DFT results

* 4H-GeC, biaxial ε∥ = -1%, (0001) plane: SCAN calculated min. direct gap 3.719 eV
* hexagonal ThAu2 (P6/mmm, #191): PBEsol lowest ω_opt(Γ) (< 0 if imaginary) 65.89 1/cm
* monoclinic NbWTi2O8 (Cm, #8), biaxial ε∥ = +0.5%, (001) plane: PBEsol V/N 12.4 Å3/atom
* Mo2SSeTe2 (P3m1), -2% biaxial strain in the (0001) plane: rev-vdW-DF2 (remark: doubtful: the gap is so narrow that the bands may be crossed or inverted) calculated VBM–CBM gap 0.10 eV
* rhombohedral CaAl2ZrO6 (R32, #155): LDA me* 1.66 m_e
* trigonal SnWSe4 (P-3m1, #164): rev-vdW-DF2 (remark: doubtful: the average over energy may be far from the value at the Fermi level itself, and can even change the other way) near-Fermi-level density of states (DOS, window half-width ≈ 0.2 eV) 0.286 states/eV per atom
* rhombohedral Ba2BiTaO6 (R-3, #148), biaxial ε∥ = -1%, (0001) plane: PBEsol a 6.027 Å, cell parameter along the c axis 14.81 Å, mass density 8.133 g cm⁻³, average nearest-neighbor distance ⟨dNN⟩ 2.165 Å, d_min(Ba–first shell) 2.694 Å, longest Ba bond length in the first coordination shell 3.057 Å
* bcc Sb: PBE V/N 27.1 Å3/atom; vs measured: Sb (R-3m): volume = 30.20 Å³/atom (diffraction)
* tetragonal LuPd2 (I4/mmm, #139): PET-OMat-S (machine-learned potential) elastic constant C44 32.41 GPa, Poisson's ratio (Voigt–Reuss–Hill average) 0.395
* MgZnSiGeO6 (R3), +3% biaxial strain in the (0001) plane: rigid-ion Morse (force field) V/N 9.9 Å3/atom
* monoclinic Ag2InGaO4 (P2/m, #10): RPBE (remark: doubtful: the gap is so narrow that the bands may be inverted) reciprocal of the direction-averaged inverse hole effective mass 0.801 m_e
* orthorhombic InGa2AlSb4 (Pmm2, #25): PBEsol (remark: without LO-TO splitting) highest-frequency Γ mode without LO–TO splitting 321 1/cm
* Rb3Ni2F7 (I4/mmm): PBE+U largest local magnetic moment (spin contribution) 1.830 μ_B
* cubic SiO2 (Fd-3m, #227): B3LYP calculated min. direct gap 7.336 eV; vs measured: SiO2 (P42/mnm): optical gap = 8.75 eV (single crystal, 290 K, optical absorption threshold)
* rhombohedral Mg2SiGeO6 (R3, #146): B3LYP+D3(BJ) calculated min. direct gap 6.669 eV
* BaCaHf2O6 (P4/mmm): r2SCAN (remark: doubtful) reciprocal of the direction-averaged inverse hole effective mass 1.277 m_e
* SnGeO2, two-dimensional structure, uniaxial strain of +1.2% parallel to the shortest primitive vector: PBE E_vac − E_VBM 5.42 eV
* orthorhombic Zr3Ge3N8 (Imm2, #44): MACE-MPA-0 (machine-learned potential) V/N 12.4 Å3/atom
* Rb3BiCl6 (Fm-3m): MACE-MPA-0+D3(BJ) (machine-learned potential) formation energy per atom -1.78 eV atom⁻¹
* zinc-blende CdTe, uniaxial ε_[001] = +1%, ε⊥ = 0: PET-OMAD-S (machine-learned potential) (remark: without LO-TO splitting) highest-frequency Γ mode without LO–TO splitting 142 1/cm; vs measured: unstrained CdTe (F-43m): highest zone-centre phonon = 141 cm⁻¹ (Raman scattering)
* tetragonal Pb2ZrTiO6 (P4/mmm, #123): PBE reciprocal of the direction-averaged inverse hole effective mass 0.446 m_e
* tetragonal VTiCN (P4/mmm, #123), +1% strain applied along the [001] axis: PET-OMAD-S (machine-learned potential) E_strain 1.603 meV/atom, uniaxial stress (tension positive) 5.460 GPa
* tetragonal TaMoCuAl5 (P4/mmm, #123): PBEsol formation energy per atom -0.23 eV atom⁻¹
* 4H-SiC (P63mc): GW (G0W0@PBE) calculated min. direct gap 4.274 eV; vs measured: SiC (3C, F-43m): smallest direct gap = 6.0 eV (298 K)